magnesium vanadium oxide (MgV2O6) (space group C2/m, monoclinic), As incorporated on the O sublattice (As_O) (2-fold site), 1 in every 36 substituted
functional: HISS
remark: doubtful: this method may have relaxed the cell to another structure than the given one
calculated width of the largest electronic gap close to EF: 1.857 eV
calculated energy gap between occupied and unoccupied states: 1.857 eV

CaLa2RuO6 (space group P21/c), neutral La interstitial, 40-atom cell
functional: HSE
remark: doubtful
calculated width of the largest electronic gap close to EF: 1.797 eV

Zn2CdSTe2 (space group C222, orthorhombic), neutral Te vacancy defect (Vac_Te), 24-atom simulation cell
functional: GGA-PBEsol
calculated width of the largest electronic gap close to EF: 0.277 eV
calculated energy gap between occupied and unoccupied states: 0.277 eV

NiAs-type MgTe (space group P63/mmc, hexagonal), Be incorporated on the Mg sublattice (Be_Mg), 5.56% Be-doped
functional: DD-r2SCANH
calculated width of the largest electronic gap close to EF: 1.880 eV
calculated energy gap between occupied and unoccupied states: 1.880 eV
experiment: undoped MgTe (phase not stated): band gap 3.6 eV

beta-Al2TiO5 (space group Cmcm), Ru substituting for Ti, 25% Ru
functional: GGA-PBEsol
remark: doubtful: the cell isn't fully relaxed
calculated width of the largest electronic gap close to EF: 0.746 eV
calculated energy gap between occupied and unoccupied states: 0.030 eV

Mg2Zn3S4Se (space group Cm), neutral S vacancy (site 2 of 4), 30-atom cell
functional: r2SCAN+rVV10
calculated width of the largest electronic gap close to EF: 2.645 eV
calculated energy gap between occupied and unoccupied states: 2.645 eV

stannite Cu2ZnGeSe4 (space group I-42m), Fe substituting for Zn, 1 in 4
functional: HSE
calculated width of the largest electronic gap close to EF: 0.884 eV
calculated energy gap between occupied and unoccupied states: 0.884 eV
total magnetization of the cell: 4 μB
largest local magnetic moment (spin contribution): 3.500 μB
experiment: undoped Cu2ZnGeSe4 (I-4): band gap 1.38 eV (powder, diffuse reflectance)

Zn4B6O13 (space group I-43m, cubic)
functional: sX-LDA
calculated width of the largest electronic gap close to EF: 5.340 eV
calculated energy gap between occupied and unoccupied states: 5.340 eV
experiment: band gap 5.8 eV

Cd3Zn2SeTe4 (space group R3m), neutral Te vacancy (site 3 of 4), 40-atom cell
functional: HSEsol
calculated width of the largest electronic gap close to EF: 1.442 eV
calculated energy gap between occupied and unoccupied states: 1.442 eV

yttrium fluoride (YF3) (space group P-3c1, trigonal)
functional: ωB97X
calculated width of the largest electronic gap close to EF: 15.55 eV
calculated energy gap between occupied and unoccupied states: 15.55 eV

beryllium mercury zinc telluride (BeHgZn2Te4) (space group I-4, tetragonal), neutral Cu in an interstitial position (Cu_i), 32-atom simulation cell
functional: HSE
calculated width of the largest electronic gap close to EF: 1.408 eV
calculated energy gap between occupied and unoccupied states: 0.000 eV

Si6C5Ge (space group C222, orthorhombic), neutral Si vacancy defect (Vac_Si) (4-fold site), 48-atom simulation cell
functional: evGW@r2SCAN
remark: doubtful: the step to a band edge, which was taken from another method's bands, may not hold here
calculated width of the largest electronic gap close to EF: 0.557 eV
calculated energy gap between occupied and unoccupied states: 0.557 eV